Simulation summary

gamma-tin difluoride, +1% (001) biaxial strain by LAK => calculated E$_g$ (direct) 4.204 eV
CsSnF3 (Pm-3m) by HSE06 => calculated E$_g$ (direct) 2.211 eV
MgZnO2 (R-3m), -1.6% biaxial strain in the (0001) plane by PBE0@PBE => calculated E$_g$ (direct) 5.377 eV [expt.: MgZnO2 (alloy, P63mc): band gap 4.5 eV (film)]
tetragonal SrAl$_2$HfO$_6$ (P4/mmm) by PBE => calculated E$_g$ (direct) 2.854 eV
orthorhombic Cs$_2$LiVO$_4$ (Cmc2$_1$), -1% (001) biaxial strain by PBEsol => calculated E$_g$ (direct) 4.024 eV
monoclinic LaLuNb$_2$O$_8$ (C2) by HSE06@PBE => calculated E$_g$ (direct) 5.746 eV
orthorhombic SnGeO$_4$ (Cmmm) by GW (G₀W₀@PBE) => calculated E$_g$ (direct) 2.181 eV
ScIn3O6 (R3), +0.8% biaxial strain in the (0001) plane by PBEsol => calculated E$_g$ (direct) 2.016 eV
BaPbZr2O6 (P4/mmm), +1% biaxial strain in the (001) plane, other dimensions held by PBE => calculated E$_g$ (direct) 3.321 eV
tetragonal SnSi$_3$ (P$\bar{4}$m2) by HSE06 => calculated E$_g$ (direct) 1.085 eV
MoPtSe$_2$Te$_2$, 2D form by LDA (remark: doubtful: this method may have relaxed the cell to another structure than the given one) => calculated E$_g$ (direct) 0.574 eV
cubic GeSiO$_4$ (F$\bar{4}$3m) by GW (G₀W₀@PBE) => calculated E$_g$ (direct) 7.607 eV